{"formula": "Hg2ZnSe3", "sg": "I-4m2", "xc": "Stillinger-Weber (force field)", "B0 [GPa]": 56}
{"formula": "B2 TiCo", "xc": "EAM (force field)", "B0 [GPa]": 129, "observed": "bulk modulus = 154 GPa"}
{"formula": "CsPbIF2", "sg": "P4/mmm", "xc": "AM05", "B0 [GPa]": 30}
{"formula": "fcc Ni", "xc": "DFT-PBEsol", "B0 [GPa]": 230, "observed": "bulk modulus = 176 GPa (fcc, polycrystal)"}
{"formula": "CSiO4", "sg": "P21", "xc": "MACE-MPA-0 (machine-learned potential)", "B0 [GPa]": 58}
{"formula": "Al4PAs3", "sg": "Cm", "xc": "PET-MAD-S 1.6 (machine-learned potential)", "B0 [GPa]": 70}
{"formula": "InAlN2", "sg": "P3m1", "xc": "PET-OMAD-S (machine-learned potential)", "B0 [GPa]": 159}
{"formula": "Hf2Ta3C5", "sg": "R-3m", "xc": "PET-OMat-S (machine-learned potential)", "B0 [GPa]": 276}
{"formula": "NbSi5C6", "sg": "P3m1", "xc": "PET-OMat-S (machine-learned potential)", "B0 [GPa]": 199}
{"formula": "Y4Pd4InBi", "sg": "P4/m", "xc": "PET-OMAD-S (machine-learned potential)", "B0 [GPa]": 86}
{"formula": "Ba3Zr2TiO9", "sg": "P4/mmm", "xc": "rigid-ion Morse (force field)", "B0 [GPa]": 175}
{"formula": "ZrGeO4", "sg": "P4/nbm", "xc": "MACE-MPA-0 (machine-learned potential)", "B0 [GPa]": 219, "observed": "ZrGeO4 (I41/a): bulk modulus = 238 GPa"}
{"formula": "CdCl2-type MgCl2", "xc": "DFT (LDA)", "B0 [GPa]": 25}
{"formula": "InGaSb2", "sg": "P3m1", "xc": "MACE-MPA-0+D3(BJ) (machine-learned potential)", "B0 [GPa]": 48}
{"formula": "Ga5AlN6", "sg": "Cm", "xc": "PET-OMAD-S (machine-learned potential)", "B0 [GPa]": 185}
{"formula": "Mg2SSe", "sg": "P3m1", "xc": "DFT-PBEsol", "B0 [GPa]": 53}
{"formula": "TiH2", "sg": "Fm-3m", "case": "at the lattice parameters of ZrH2", "xc": "PET-MAD-S 1.6 (machine-learned potential)", "B0 [GPa]": 49, "observed": "TiH2 (I4/mmm): bulk modulus = 142 GPa (powder, synchrotron X-ray diffraction to 90 GPa)"}
{"formula": "MnFe2Ni", "sg": "C2/m", "xc": "PET-OMat-S (machine-learned potential)", "B0 [GPa]": 74}
{"formula": "Y4AgHg2Cd", "sg": "R-3m", "xc": "MACE-MPA-0 (machine-learned potential)", "B0 [GPa]": 61}
{"formula": "GeSi4C5", "sg": "R3m", "xc": "PET-OMAD-S (machine-learned potential)", "B0 [GPa]": 206}
{"formula": "HfWTi3C5", "sg": "R3m", "xc": "PET-OMAD-S (machine-learned potential)", "B0 [GPa]": 258}
{"formula": "AuAlSe2", "sg": "P63/mmc", "xc": "DFT-PBE", "B0 [GPa]": 60}
{"formula": "LaAl2N3", "sg": "P-3m1", "xc": "PET-OMat-S (machine-learned potential)", "B0 [GPa]": 160}
{"formula": "B1 LaS", "xc": "DFT-PBEsol", "B0 [GPa]": 90, "observed": "bulk modulus = 83 GPa (fcc)"}